{"compound": "Zn4OS3", "space_group": "P-43m", "method": "full matrix elements in PBEsol, on HSE06's bands", "electron mobility calculated with full electron–phonon matrix elements [cm²/Vs]": 390, "hole mobility calculated with full matrix elements [cm²/Vs]": 32}
{"compound": "CsGdBeTe3(130) surface", "space_group": "Cmcm", "method": "r2SCAN meta-GGA", "VBM depth below vacuum [eV]": 4.81}
{"compound": "Zr3O(11-21) surface", "space_group": "P6322", "method": "r2SCAN meta-GGA", "γ_surf [J m⁻²]": 1.77}
{"compound": "Sc2HfS4", "space_group": "Cmmm", "system": "(201) surface", "method": "r2SCAN meta-GGA", "E_vac − EF [eV]": 3.53}
{"compound": "AcGaO3", "space_group": "Pm-3m", "method": "HSE06 hybrid DFT", "computed smallest direct gap [eV]": 5.04}
{"compound": "Na2MgSnS4", "space_group": "C2", "method": "r²SCAN+rVV10", "lowest optical phonon frequency [cm-1]": 90, "max. Gamma-point phonon frequency (incl. LO/TO splitting) [cm-1]": 429}
{"compound": "CdAlSbTe", "space_group": "Pmn21", "system": "start: r²SCAN", "method": "GW (G₀W₀@r²SCAN)", "computed bandgap energy [eV]": 2.13}
{"compound": "Y4Hf3O12", "space_group": "P-1", "method": "r2SCAN meta-GGA", "κL along a at 300 K (BTE, r2SCAN) [W m⁻¹ K⁻¹]": 6.15, "κL along b at 300 K (r2SCAN, phonon BTE) [W m⁻¹ K⁻¹]": 7.48, "c-axis κ_lat at 300 K from first-principles Boltzmann transport (r²SCAN) [W m⁻¹ K⁻¹]": 5.41, "phonon mean-free-path at a normalised accumulated thermal conductivity of 0.5 at 300 K (Peierls–Boltzmann equation, r²SCAN) [nm]": 68.8, "direction-averaged phonon thermal conductivity of the isotopically pure crystal at 300 K from the Boltzmann transport equation with r2SCAN [W m⁻¹ K⁻¹]": 6.43, "four-phonon contribution to the total scattering rate of heat-carrying phonons at 300 K (BTE, r2SCAN) [%]": 3.2}
{"compound": "BaY2O4", "space_group": "Pnma", "method": "r²SCANh, of the electrons alone, at long wavelengths", "n_max − n_min": 0.027, "refractive index": 1.962}
{"compound": "dolomite-type CaSn(BO3)2", "method": "HSE06 hybrid DFT", "ΔHf [eV/atom]": -2.50}
{"compound": "Sm2Ge2O7", "space_group": "C2/m", "method": "HSE06 hybrid DFT", "remark": "4f levels left out", "computed bandgap energy [eV]": 5.77}
{"compound": "In3AlP4", "space_group": "I-42m", "expt.": "In3AlP4 (alloy, P63mc): band gap 2.05 eV (nanostructure, 300 K, cathodoluminescence)", "method": "HSE06 hybrid DFT", "computed smallest direct gap [eV]": 1.99}
{"compound": "wurtzite-stannite Cu2ZnGeS4", "expt.": "Cu2ZnGeS4 (phase not stated): refractive index 2.65 (at 886 nm, at photon energy 1.4 eV)", "method": "an independent-particle absorption spectrum (r²SCAN, shifted to HSE06's gap)", "computed energy of the absorption threshold above the fundamental gap [eV]": 0.17, "refractive-index anisotropy at 589 nm": 0.276, "index of refraction n for 589 nm light": 2.95}
{"compound": "Sr6Y2Al4O15", "space_group": "C2", "method": "r2SCAN meta-GGA", "ΔHf [eV/atom]": -3.35}
{"compound": "Ca3YZn4", "space_group": "P4/mmm", "method": "r2SCAN meta-GGA", "bulk modulus K [GPa]": 42}
{"compound": "Pt7Sb", "space_group": "Fm-3m", "method": "the Boltzmann equation for a metal (on r²SCAN's electron-phonon coupling, with PBEsol's spin-orbit correction)", "r2SCAN electron mean free path at 300 K, including any spin-orbit correction [nm]": 2.6, "resistivity due to electron-phonon scattering at 300 K [μΩ·cm]": 70.98, "300 K resistivity of 8-nm-wide square nanowires from r2SCAN, corrected for spin-orbit interaction where applicable [μΩ·cm]": 83.4, "Drude relaxation time at 300 K (r2SCAN, with any spin-orbit correction) [fs]": 6.9, "ρ_max/ρ_min over directions (r2SCAN, SOC-corrected where applicable)": 1.00, "phonon-limited resistivity at 300 K along the most conductive direction (r2SCAN, with any spin-orbit correction) [μΩ·cm]": 70.98}